DFT results

[HISS] tetragonal AuLaN (P4/nmm): K0 = 119 GPa
[PET-OMAD-S+D3(BJ) (machine-learned potential)] trigonal ScKS2 (P-3m1): K0 = 55 GPa
[hybrid DFT (HSE06)] orthorhombic MoCrNb (Imma): K0 = 246 GPa
[SevenNet-0 (machine-learned potential)] cubic Rh3NiRu4P4 (P-43m): K0 = 242 GPa
[DFT-PBEsol] monoclinic Rh3NiMg8 (C2/m): K0 = 66 GPa
[DFT-PBEsol] YInSc2Ga2N6 (Cm): K0 = 133 GPa
[DFT-PBEsol] monoclinic In2SnAu (Pm): K0 = 60 GPa
[PET-OMat-S (machine-learned potential)] orthorhombic NiCo3Fe6 (Amm2): K0 = 169 GPa
[SevenNet-0+D3(BJ) (machine-learned potential)] orthorhombic SbTaO4 (Cmc21): K0 = 78 GPa
[DFT-PBEsol] tetragonal CdCaSr (P4/nmm): K0 = 23 GPa
[MACE-MPA-0 (machine-learned potential)] orthorhombic AlGa5P4Sb2 (Pmm2): K0 = 70 GPa
[DFT (r2SCAN)] hexagonal zinc diphosphide (P63/mmc): K0 = 86 GPa [expt.: ZnP2 (P41212): bulk modulus = 63.6 GPa (single crystal, ultrasonic velocities)]
[DFT-PBEsol] Cu4SSeTe2 (P3m1): K0 = 74 GPa
[hybrid DFT (HSE06)] Zr2Zn3Ga (Pmm2): K0 = 113 GPa
[DFT-PBEsol] orthorhombic Al2PtRh (Pmmm): K0 = 208 GPa
[PET-OMAD-S (machine-learned potential)] cubic Pt3Ru (Pm-3m): K0 = 279 GPa
[CHGNet 0.3.0 (machine-learned potential)] OsAlO4 (P21/c): K0 = 180 GPa
[PET-OMat-S (machine-learned potential)] monoclinic MgCaBa2N8 (C2): K0 = 42 GPa
[DFT (r2SCAN)] rhombohedral Fe3ZnY2 (R-3m) (remark: doubtful): K0 = 78 GPa
[DFT-PBEsol] CdZn3O4 (R-3m): K0 = 176 GPa
[MACE-MPA-0 (machine-learned potential)] hexagonal In3Ni2IrMg3 (P-62m): K0 = 76 GPa
[PET-OMat-S+D3(BJ) (machine-learned potential)] monoclinic Ga2ZnSe3S (Cm): K0 = 46 GPa
[DFT-PBEsol] monoclinic VZrC (C2/m): K0 = 164 GPa
[SevenNet-0 (machine-learned potential)] trigonal TlCsTe (P3m1) (remark: doubtful: it relaxed to a cell whose proportions differ from the given one's by over 8%): K0 = 13 GPa